First-principles data

When Cu3Nb2O8 (space group P-1) is calculated with N12-SX (remark: not the ground state), the largest local magnetic moment (spin contribution) is 0.744 μ_B. When Cu3Nb2O8 (P-1) is measured, the ordered moment is 0.69 μB (triclinic, polar helicoidal magnetic phase, powder, for Cu, 1.6 K). We ran DFT-LDA on the (100) surface of Cu8Ge (space group I4/mmm) (3.8 Å film) and found that its calculated E_gap is 0.0 eV. We ran DFT-LDA on Cs2AlF5 (space group P4/mmm) (remark: doubtful: it includes the strain energy of another functional's geometry) and found that its enthalpy of formation is -3.4 eV per atom. We ran GGA-PBEsol on NaLi3C2O6 (space group P-3m1) (remark: doubtful) and found that its directional harmonic mean hole mass ⟨1/m_h*⟩⁻¹ is 1.701 m_e. We ran rVV10 on the Hf3Cu(110) surface (space group P4/mmm) (6.6 Å film) (remark: doubtful: it includes the strain energy of another functional's geometry) and found that its surface energy σ is 2.0 J/m2. When Cd at the Si position in Hf2Si (space group I4/mcm) (25% Cd) is calculated with N12, the density of states within about 0.4 eV of the Fermi energy is 0.733 states/eV per atom. We ran r2SCAN+rVV10 on Ir substituting for Co in ZrTaCo4 (space group F-43m) (1 in 16) and found that its ΔE_sub is -0.9 eV. When TiMo5Pt2 (space group P-4m2) is calculated with r2SCAN+D3(BJ)+SOC, the density of states within about 0.4 eV of the Fermi energy is 0.968 states/eV per atom.